Calculated properties

1. tetragonal ordered Hf0.5Ti0.5SiS4 (I-4m2), -1.5% uniaxial strain along [100]: r2SCAN calculated energy gap 1.10 eV
2. trigonal SrPbF6 (P312): r2SCAN effective mass of electrons 1.04 m0
3. tetragonal CuPN2 (I-42d), +0.8% uniaxial strain along [001]: PBEsol frequency of the lowest Γ-point optical mode (negative values denote imaginary frequencies) 119.4 cm^-1, lattice thermal conductivity (κxx + κyy + κzz)/3 at 300 K 15.69 W m-1 K-1, κL (⊥ c, 300 K) 14.38 W m-1 K-1, c-axis κ_lat at 300 K 18.30 W m-1 K-1, average κL at 300 K (isotopically pure) 15.76 W m-1 K-1
4. MoPt2-type WPt2, +3% biaxial strain in the (001) plane: PET-OMAD-S (machine-learned potential) frequency of the lowest Γ-point optical mode (negative values denote imaginary frequencies) 94.36 cm^-1
5. SrTe (P63/mmc), at 1.5 GPa: PBEsol (remark: without LO-TO splitting) highest Γ-point phonon frequency 171 cm^-1
6. tetragonal Zr2Ti2PbSb (I4mm): HSE12s electronic DOS in a window of about ±0.2 eV centered on the Fermi energy 0.644 states/eV per atom
7. tetragonal WP (I41md): r²SCAN-L heat of formation -0.32 eV per atom
8. Cs4ClBr3 (Pm-3m), on the lattice of Fr4ClBr3: r2SCAN average nearest-neighbor distance ⟨dNN⟩ 3.701 Å, mean distance between the cesium site and the 6 closest atoms 3.701 Å
9. BaSrHf2O6 (R3): TPSSh average volume per atom 15.4 A^3/atom
10. Ba2Sr2AsSe2I (P2/m): HSE06 calculated energy gap 1.15 eV
11. tetragonal B3As2Sb (I-4m2): WC average volume per atom 15.0 A^3/atom
12. orthorhombic Mo2IrNi (Pmmm): LDA electronic DOS in a window of about ±0.2 eV centered on the Fermi energy 0.740 states/eV per atom, mean carrier speed at the Fermi energy 3.873 10⁵ m/s
13. tetragonal Ni5SiAs (P4/mmm): PBEsol heat of formation -0.40 eV per atom
14. tetragonal CsRbSe (P42/mmc): PBEsol θD from the mean sound velocity 117.0 K
15. LiLa2CuO2Te2 (P-4m2): r2SCAN heat of formation -2.30 eV per atom
16. orthorhombic TaMo3 (Immm): r²SCAN+SOC average volume per atom 16.1 A^3/atom
17. tetragonal BaSr2SnO (P4/mmm): PBEsol heat of formation -1.54 eV per atom
18. orthorhombic TaVGa2 (Amm2): rev-vdW-DF2 heat of formation -0.11 eV per atom
19. monoclinic SnO2 (C2/m): HSE06 calculated energy gap 3.09 eV; vs observed: SnO2 (rutile, P42/mnm): band gap = 3.7 eV
20. orthorhombic TiNb5 (Cmmm), at 7.5 GPa: HSE06 electronic DOS in a window of about ±0.2 eV centered on the Fermi energy 1.068 states/eV per atom
21. zinc-blende SiGe (F-43m), +0.75% uniaxial strain along [110]: PET-OMat-S (machine-learned potential) average volume per atom 22.0 A^3/atom
22. TiWCoCu (Pmmm), +1% uniaxial strain along [001]: MACE-MPA-0 (machine-learned potential) average volume per atom 13.5 A^3/atom
23. Cu2AlGaCl8 (C2): r²SCAN+D4+SOC (remark: doubtful: it relaxed to a cell whose proportions differ from the given one's by over 8%) hole effective mass mh* harmonically averaged over directions 5.633 m0, CuGaCl4–CuAlCl4 mixing energy (I-4 endmembers as reference) 0.044 meV atom⁻¹
24. trigonal SrGeV2O8 (P-3): PBEsol (remark: doubtful: two programs disagree under PBEsol) Poisson's ratio (Hill) 0.160
25. tetragonal TiAgAl6 (P4/mmm): HSE06 (remark: without LO-TO splitting) highest Γ-point phonon frequency 314 cm^-1
26. trigonal SrLa3Al8 (P3m1): r2SCAN electronic DOS in a window of about ±0.4 eV centered on the Fermi energy 0.568 states/eV per atom
27. tetragonal ordered InP0.8Sb0.2 (I-4): GFN1-xTB (tight binding) bulk modulus B 63 GPa
28. tetragonal K2GaH5 (P4/mmm): LDA average volume per atom 13.8 A^3/atom
29. orthorhombic BaGa2Se4 (Cccm): r2SCAN average volume per atom 29.4 A^3/atom
30. tetragonal Hf2NbAs (P4/mmm): rVV10 average volume per atom 19.6 A^3/atom
31. tetragonal MgScZr (P4/nmm): PBEsol electrical resistivity at 300 K 40.1 micro-ohm cm
32. vacancy-ordered double perovskite Cs2TiCl6: PET-OMAD-S (machine-learned potential) average volume per atom 29.4 A^3/atom; vs observed: volume = 29.64 Å³/atom (diffraction)